Simulation summary

Gd$_4$PtHg$_2$Ga (Pmmm, orthorhombic)
functional: DFT (PBEsol)
longest distance from Gd to its first shell of neighbours: 3.632 Å

NiTiO$_3$ (R32, rhombohedral), under biaxial strain of -1.5% in the (0001) plane
functional: SevenNet-l3i5 (machine-learned potential)
remark: not the ground state
volume: 10.1 Å³ per atom
expt.: unstrained NiTiO3 (R-3): volume 10.08 Å³/atom (diffraction)

Lu$_3$O$_4$I (P4/mmm, tetragonal)
functional: mTASK
hole mass (harmonic mean over directions): 1.145 m_e

YCoIn$_5$ (P4/mmm, tetragonal)
functional: DFT (r2SCAN)
reflectance at 589 nm: 64.12 %
refractive index at 589 nm: 4.138
extinction coefficient at 589 nm: 4.442
refractive index at 193 nm: 0.805
extinction coefficient at 193 nm: 2.294

NbW$_2$Mo$_4$ (C2/m, monoclinic), 16 GPa
functional: DFT (PBEsol)
volume: 14.9 Å³ per atom

Rb$_5$AgO$_2$Te (P4/mmm, tetragonal)
functional: hybrid DFT (HSE06)
volume: 34.6 Å³ per atom

NbW$_3$Mo (Fmm2, orthorhombic), 4 GPa
functional: DFT (PBEsol)
volume: 15.7 Å³ per atom

Sc2InGaO6 (R3)
functional: MACE-MPA-0 (machine-learned potential)
formation energy: -2.73 eV per atom

FeS (P-6m2, hexagonal)
functional: PBEsol+SOC
remark: not the ground state
magnetic moment: 1.13 μB per atom

Te$_3$As$_4$ (R-3m, rhombohedral), under biaxial strain of +2.4% in the (0001) plane
functional: r2SCAN+D3(BJ)
lattice constant a: 4.082 Å
lattice constant c: 37.80 Å
density: 6.234 g/cm³
mean distance to the nearest neighbour: 2.801 Å
shortest distance from As to its first shell of neighbours: 2.640 Å
longest distance from As to its first shell of neighbours: 2.989 Å

Si$_4$AsN$_3$O$_2$ (P1, triclinic), P1 ordering, 54% unlike pairs
functional: AFQMC
cohesive energy: 5.582 eV/atom

Tl$_3$GaAlSb$_5$ (Imm2, orthorhombic), lattice fixed to that of In$_3$GaAlSb$_5$
functional: hybrid DFT (HSE06)
calculated band gap: 0.00 eV